With r2SCAN+rVV10, we obtain for TaNiSi in F-43m an atomic volume of 14.8 Å3/atom.
With PBEsol, we obtain for Cs<sub>2</sub>RuBr<sub>2</sub>Cl<sub>4</sub> in I4/mmm a density of electronic states g(E) within roughly 0.4 eV on either side of the Fermi level of 0.459 states/eV per atom, a spin polarisation of the electronic states near the Fermi level of -89.92 %, a G<sub>VRH</sub> of 6.22 GPa, a modulus of elasticity (Hill average) of 15.87 GPa, a maximum zone-centre phonon frequency ω<sub>max</sub> of the modelled cell of 318.8 cm^-1 and a largest local spin magnetic moment μ<sub>spin</sub> of 1.303 Bohr magnetons.
With HSE03, we obtain for CaCuPN in P4/nmm an atomic volume of 14.4 Å3/atom.
With CHGNet 0.3.0 (machine-learned potential), we obtain for Na<sub>2</sub>Fe<sub>2</sub>OTe<sub>2</sub> in I4/mmm a G<sub>VRH</sub> of 12.29 GPa, a modulus of elasticity (Hill average) of 33.61 GPa, an elastic stiffness coefficient c<sub>11</sub> of 85.82 GPa, an elastic stiffness coefficient c<sub>12</sub> of 62.62 GPa, an elastic stiffness coefficient c<sub>13</sub> of 24.81 GPa and an elastic stiffness coefficient c<sub>33</sub> of 39.18 GPa.
Calculations on Hf<sub>2</sub>N<sub>2</sub>O in I4/mmm with M06-2X yield a calculated E<sub>g</sub> of 5.49 eV.
With PBEsol, we obtain for SrCaGe<sub>2</sub>Se<sub>4</sub> in P2/m (-2.4% biaxial strain in the (001) plane) a calculated E<sub>g</sub> of 1.37 eV.
Calculations on AlLa in Pm-3m with BEEF-vdW yield a density of electronic states g(E) within roughly 0.2 eV on either side of the Fermi level of 0.386 states/eV per atom, a Fermi-surface average of v<sub>F</sub> of 4.608 10⁵ m/s, a ħω_p (directional average) of 3.056 eV and a directionally averaged resistivity–mean free path product of 32.72 10⁻¹⁶ Ω m².
With r2SCAN+D3(BJ), we obtain for GeSbSe3 in R-3 a formation energy per atom of -0.28 eV atom⁻¹.
Calculations on Al<sub>4</sub>PAs<sub>3</sub> in Amm2 (at 4 GPa) with PBEsol yield an atomic volume of 21.2 Å3/atom.
Calculations on InGa<sub>3</sub>As<sub>4</sub> in Pmm2 (-0.5% biaxial strain in the (010) plane) with HSE06 yield a distance from As to its farthest first-shell neighbor of 2.618 Å and a strain component in the direction normal to (010) of 0.283 %.
With PBEsol, we obtain for Cu2Al2SeSTe2 in C2 (+3% uniaxial strain along [010], other dimensions held) a lowest optical phonon frequency at Γ (imaginary shown as negative) of 59.03 cm^-1.
With r2SCAN, we obtain for cooperite (platinum monosulfide) (-3% biaxial strain in the (100) plane) (remark: without LO-TO splitting) a highest Γ-point phonon frequency of 511 cm^-1.
Calculations on KTlSi in P-6m2 with r2SCAN+D4 yield a density of electronic states g(E) within roughly 0.2 eV on either side of the Fermi level of 0.077 states/eV per atom.
Calculations on BaZnBO<sub>3</sub>F in P-6 with r2SCAN yield an atomic volume of 13.6 Å3/atom. Experiment gives it a volume of 13.59 Å³/atom (diffraction).
Calculations on MgSeO<sub>4</sub> (magnesium selenate) in Cmcm with r2SCAN (remark: without LO-TO splitting) yield a highest Γ-point phonon frequency of 970 cm^-1.
With TM, we obtain for TaGe2 in P6222 (at 10 GPa) (remark: doubtful: the cell isn't fully relaxed) a density of electronic states g(E) within roughly 0.2 eV on either side of the Fermi level of 0.367 states/eV per atom.
Calculations on LiVF6 in C2/m (+2.4% uniaxial strain along [001]) with PET-OMAD-S (machine-learned potential) yield an E<sub>strained</sub> − E<sub>unstrained</sub> of 0.558 meV/atom and a uniaxial stress (+ tensile, − compressive) of 0.585 GPa.
Calculations on BaPt<sub>5</sub> in P6/mmm with optPBE-vdW yield a formation energy per atom of -0.54 eV atom⁻¹.
Calculations on Hf<sub>2</sub>GaN in P6<sub>3</sub>/mmc (+1% uniaxial strain along [1-100]) with r2SCAN (remark: without LO-TO splitting) yield a highest Γ-point phonon frequency of 535 cm^-1.
Calculations on Cs<sub>2</sub>CoS<sub>2</sub>F in P-3m1 with SOGGA11 (remark: without LO-TO splitting) yield a highest Γ-point phonon frequency of 296 cm^-1.
With PBEsol, we obtain for ZrNb<sub>3</sub>C<sub>3</sub> in R3m (at 3 GPa) (remark: without LO-TO splitting) a highest Γ-point phonon frequency of 678 cm^-1.
Calculations on BaKAuF<sub>6</sub> in C2 with r2SCAN+D3(BJ) yield an atomic volume of 18.9 Å3/atom.
With MACE-MPA-0 (machine-learned potential), we obtain for Hf2Ti2C in P-3m1 a formation energy per atom of -0.34 eV atom⁻¹.
Calculations on V<sub>2</sub>TiSiC<sub>4</sub> in P3m1 (+0.75% uniaxial strain along [0001]) with MACE-MPA-0 (machine-learned potential) (remark: without LO-TO splitting) yield a highest Γ-point phonon frequency of 574 cm^-1.